First-principles data

Within HSE06, ordered Cd<sub>0.4</sub>Zn<sub>0.6</sub>S<sub>0.8</sub>Se<sub>0.2</sub> in R3m is found to have a computed smallest valence-to-conduction band gap at the same k-point of 2.416 eV.
Within HSE06, Hf2ZrGeO8 in I-42m is found to have a computed smallest valence-to-conduction band gap at the same k-point of 6.112 eV.
Within HSE06, SrMg<sub>2</sub>Bi<sub>2</sub> in I4/mmm (-1% equibiaxial strain in (001)) is found to have a computed smallest valence-to-conduction band gap at the same k-point of 0.649 eV, a strain energy of 1.582 meV per atom and a mean in-plane stress σ<sub>∥</sub> (positive = tensile) of -0.831 GPa.
Within GW (G0W0 from HSE06), ordered In<sub>0.4</sub>Ga<sub>0.2</sub>Al<sub>0.4</sub>As in I-4m2 (in the unit cell of In<sub>2</sub>GaAl<sub>2</sub>P<sub>5</sub>) is found to have a computed smallest valence-to-conduction band gap at the same k-point of 1.931 eV.
Within DD-r²SCANH, ScSb2Se2S2Br in C2/m (+2% uniaxial strain along [010], other dimensions held) is found to have a computed smallest valence-to-conduction band gap at the same k-point of 2.049 eV.
Within r²SCAN+rVV10, Ca<sub>2</sub>Sb<sub>2</sub>O<sub>7</sub> in P-1 is found to have a computed smallest valence-to-conduction band gap at the same k-point of 2.988 eV.
Mg2Cd3S3Se2 in R3m (-3% biaxial strain in the (0001) plane) was studied in HSE06, where its computed smallest valence-to-conduction band gap at the same k-point equals 1.764 eV, its strain energy equals 14.32 meV per atom and its mean in-plane stress σ<sub>∥</sub> (positive = tensile) equals -3.029 GPa.
Experimentally, CdZn3O4 (alloy, P63mc) has a band gap of 2.46 eV (film, near-band-edge luminescence). CdZn3O4 in R3m (at 3 GPa) was studied in HSE06, where its computed smallest valence-to-conduction band gap at the same k-point equals 1.694 eV.
ordered Sc<sub>0.25</sub>Ga<sub>0.25</sub>Al<sub>0.5</sub>N in Cmmm was studied in LDA, where its computed smallest valence-to-conduction band gap at the same k-point equals 2.201 eV.
Within rev-vdW-DF2, SiS<sub>2</sub> in P4<sub>2</sub>/nmc is found to have a computed smallest valence-to-conduction band gap at the same k-point of 1.918 eV.
Within HSE06, RbCu3SSe in P3m1 is found to have a computed smallest valence-to-conduction band gap at the same k-point of 2.889 eV, a m<sub>h</sub>* (harmonic average over directions) of 0.734 mₑ, a VRH shear modulus G of 7.75 GPa, a VRH-averaged elastic modulus E of 19.63 GPa, an elastic constant C<sub>11</sub> of 28.47 GPa and an elastic constant C<sub>12</sub> of 9.79 GPa.
Within HSE06, In<sub>5</sub>AlP<sub>4</sub>As<sub>2</sub> in P3m1 (in the unit cell of Ga<sub>5</sub>AlP<sub>4</sub>As<sub>2</sub>) is found to have a computed smallest valence-to-conduction band gap at the same k-point of 0.991 eV.
Within DSH, AsNO in Cc is found to have a computed smallest valence-to-conduction band gap at the same k-point of 6.367 eV.
Within TASK, K<sub>2</sub>TlCl<sub>3</sub> in Immm (+1.5% equibiaxial strain in (100)) is found to have a computed smallest valence-to-conduction band gap at the same k-point of 5.940 eV.
Within DD-r²SCANH+SOC, ordered Cd<sub>0.2</sub>Hg<sub>0.2</sub>Zn<sub>0.6</sub>S in R3m is found to have a computed smallest valence-to-conduction band gap at the same k-point of 2.244 eV.
RbCdSbBr3Cl3 in P1 (uniaxial strain ε = -0.8% along [100]) was studied in BLYP, where its computed smallest valence-to-conduction band gap at the same k-point equals 3.083 eV.
Within B1WC, BaSr<sub>2</sub>Bi<sub>2</sub> in P-3m1 (in the unit cell of BaSr<sub>2</sub>Sb<sub>2</sub>) is found to have a computed smallest valence-to-conduction band gap at the same k-point of 1.194 eV.
CuBC4N4 in P-43m was studied in GW (G0W0 from LDA), where its computed smallest valence-to-conduction band gap at the same k-point equals 5.353 eV.
In the lab, ZnGeN2 (Pna21) shows a band gap of 3.4 eV (vapor-liquid-solid grown, photoluminescence). Within BLYP, orthorhombic ZnGeN2 in Pna21 (-2% uniaxial strain along [100]) is found to have a computed smallest valence-to-conduction band gap at the same k-point of 2.013 eV.
GaAlBP<sub>3</sub> in P3m1 was studied in evGW0@r²SCAN, where its computed smallest valence-to-conduction band gap at the same k-point equals 2.126 eV.
ordered In<sub>0.25</sub>Al<sub>0.75</sub>P<sub>0.25</sub>Sb<sub>0.75</sub> in R3m was studied in CAM-B3LYP+SOC, where its computed smallest valence-to-conduction band gap at the same k-point equals 3.646 eV.
Within HSE06, MgCdSSe in P3m1 (at 8 GPa) is found to have a computed smallest valence-to-conduction band gap at the same k-point of 2.712 eV.
SrH<sub>2</sub>PbO<sub>2</sub>BrCl in Cm (+1% [100] uniaxial strain) was studied in r²SCANh, where its computed smallest valence-to-conduction band gap at the same k-point equals 4.438 eV.
Within HSE06, ordered InAs<sub>0.25</sub>P<sub>0.25</sub>Sb<sub>0.5</sub> in I-4 (+2% [001] uniaxial strain) is found to have a computed smallest valence-to-conduction band gap at the same k-point of 0.460 eV, a strain energy of 2.584 meV per atom and a longitudinal stress in uniaxial tension (+) or compression (−) of 1.098 GPa.